- Mo$_2$S$_3$ (P2$_1$/m, No. 11): DFT (r2SCAN) magnetic moment 0.03 μB per atom
- wolframite-type FeWO$_4$: RPBE (remark: in its own antiferromagnetic order) magnetic moment 0.00 μB per atom
- cubic Laves phase TaCo$_2$: rev-vdW-DF2 magnetic moment 0.20 μB per atom
- brownmillerite Ca$_2$Fe$_2$O$_5$: PBE0 (remark: in its own antiferromagnetic order) magnetic moment 0.00 μB per atom
- orthorhombic GdAlO$_3$: r2SCANh (remark: in its own antiferromagnetic order) magnetic moment 0.00 μB per atom
- thulium nickel borocarbide (TmNi2B2C) (#139): r2SCAN+D4 (remark: 4f moments left out) magnetic moment 0.00 μB per atom
- rutile MnF$_2$ (P4$_2$/mnm, No. 136): rVV10 (remark: in its own antiferromagnetic order) magnetic moment 0.00 μB per atom
- Ru$_2$MnGe (Fm$\bar{3}$m, No. 225): DFT-PBE (remark: in its own antiferromagnetic order) magnetic moment 0.00 μB per atom
- A15 Nb$_3$Pb: HSE06+D3 magnetic moment 0.17 μB per atom
- L12 Fe3Pt (Pm-3m): PBE+D3 magnetic moment 2.06 μB per atom [lab value: saturation moment per atom 2.2 μB (Cu3Au (L1_2) type, ordered, extrapolated to 0 K, magnetization)]
- CdCl2-type CoCl$_2$: LAK magnetic moment 1.00 μB per atom
- Mn$_4$Nb$_2$O$_9$ (P$\bar{3}$c1, No. 165): r2SCAN+rVV10 (remark: in its own antiferromagnetic order) magnetic moment 0.00 μB per atom
- D022 VPt3 (I4/mmm): revTPSS (remark: in its own antiferromagnetic order) magnetic moment 0.00 μB per atom [lab value: saturation moment per atom 0.025 μB (4.2 K, high-field magnetization to 150 kOe)]
- C15 NbCo$_2$: RPBE magnetic moment 0.23 μB per atom
- spinel ZnFe$_2$O$_4$: PBE+U (remark: in its own antiferromagnetic order) magnetic moment 0.00 μB per atom
- hexagonal HoMnO$_3$ (P6$_3$cm, No. 185): RPBE (remark: 4f moments left out) magnetic moment 0.27 μB per atom
- A15 Nb3Al (Pm-3n): optB86b-vdW magnetic moment 0.00 μB per atom
- orthorhombic FeSi$_2$: vdW-DF-cx magnetic moment 0.00 μB per atom
- rock-salt GdAs: DFT-PBE magnetic moment 3.50 μB per atom
- rock-salt UN: DFT-PBE magnetic moment 0.63 μB per atom
- UAs$_2$ (P4/nmm, No. 129): r2SCAN0 (remark: in its own antiferromagnetic order) magnetic moment 0.00 μB per atom
- BaGd2ZnO5 (Pnma): HSE06+D3 (remark: in its own antiferromagnetic order) magnetic moment 0.00 μB per atom
- cubic perovskite RbCoF$_3$: BLYP (remark: in its own antiferromagnetic order) magnetic moment 0.00 μB per atom
- orthoferrite SmFeO$_3$ (Pnma, No. 62): r2SCAN+D3 (remark: in its own antiferromagnetic order; 4f moments left out) magnetic moment 0.00 μB per atom [lab value: saturation moment per atom 0.0082 μB (orthoferrite, in a saturating field, weak ferromagnetic moment of canted antiferromagnet)]